Computed values

Q: What does vdW-DF2 give for V_Ti⁰ (site 1 of 6) in Ti₆Cr₂C₃N₅ in P1 (32 atoms per supercell)?
A: The density of electronic states g(E) within roughly 0.4 eV on either side of the Fermi level is 0.395 states/eV per atom, the degree of spin polarisation around EF is 25.89 %, the net spin magnetic moment per cell is 8.623 Bohr magnetons and the maximum atom-resolved spin moment is 2.143 Bohr magnetons.

Task: estimate the BEEF-vdW result for Ge_Ga in BaZn₃Ga₄ in P4/mmm (1 in every 16 substituted) (remark: doubtful: it includes the strain energy of another functional's geometry).
Answer: ΔE_sub 0.10 eV

Task: estimate the HSE06 result for Cu₂GaAlTe₄ in I4̄2m.
Answer: theoretical maximum gap around the Fermi energy 1.055 eV and theoretical highest occupied to lowest unoccupied eigenvalue gap 1.055 eV
Measurements on Cu2GaAlTe4 (alloy, I-42d) find a band gap of 1.65 eV (film, optical absorption).

Q: What does HSE06+D3 give for Ga₄Al₄Te₃SeS₄ in P3m1?
A: The theoretical band gap is 1.80 eV.

Task: estimate the TM result for Cd₂BiSbO₆ in R3.
Answer: mean atomic volume 13.7 A^3/atom

Q: What does PBEsol give for V_Al⁰ (14-fold site) in Ru₂NiCuAl₂ in P4mm (vs. pure elements, 24 atoms/cell)?
A: The E_f is 3.95 eV.

Task: estimate the PET-MAD-S 1.6 (machine-learned potential) result for LuIn₅C₃At₆ in P31m (remark: doubtful: it includes the strain energy of another functional's geometry).
Answer: mixing enthalpy with respect to P3̄m1 Lu₂CAt₂ and P3̄m1 In₂CAt₂ -9.110 meV per atom

Task: estimate the r²SCAN+D3(BJ) result for C substituting for N (site 4 of 4) in Ta7NbN8 in C2 (1 in 24).
Answer: ΔE_sub 1.79 eV

Q: What does HSE06 give for Ru₂Co₂CuAl₅ in P4/mmm?
A: The density of electronic states g(E) within roughly 0.4 eV on either side of the Fermi level is 0.216 states/eV per atom.

Q: What does HSEsol give for a neutral Mg-on-Fe antisite in Mg2Fe3P in R-3m (24-atom cell) (remark: not the ground state; doubtful: the cells may be in different spin or electronic states, so their differences needn't come from the stated change)?
A: The density of electronic states g(E) within roughly 0.4 eV on either side of the Fermi level is 0.329 states/eV per atom, the degree of spin polarisation around EF is -21.41 % and the net spin magnetic moment per cell is 27.09 Bohr magnetons.

Q: What does AM05 give for a neutral Ni vacancy (next to 6 Ir and 6 Ni) in Ir4Ni5 in I4/mmm (27-atom cell)?
A: The density of electronic states g(E) within roughly 0.4 eV on either side of the Fermi level is 1.470 states/eV per atom.

Q: What does BEEF-vdW give for V_Ba⁰ in BaSrAgSb in F4̄3m (vs. pure elements, 32 atoms/cell) (remark: doubtful: it includes the strain energy of another functional's geometry)?
A: The E_f is 2.27 eV.

Task: estimate the optB86b-vdW result for Liᵢ⁰ in B₅N₄P in Imm2 (vs. pure elements, 70 atoms/cell) (remark: doubtful: it includes the strain energy of another functional's geometry).
Answer: E_f 4.90 eV

Q: What does HSE06 give for the (110) surface of Y2Cu2Ga in Cmmm (3.9 Å film) (remark: doubtful: it includes the strain energy of another functional's geometry)?
A: The surface formation energy is 1.32 J m-2.

Q: What does r2SCAN give for a (001)-oriented NaCdAs surface in Pnma (thickness t = 4.0 Å)?
A: The conduction band minimum below the vacuum level is 2.37 eV.

Task: estimate the rVV10 result for Cl substituting for Te (next to 5 Pb and 1 Sn) in Pb6SnTe7 in R-3 (1 in 14) (remark: doubtful: it includes the strain energy of another functional's geometry).
Answer: ΔE_sub -0.92 eV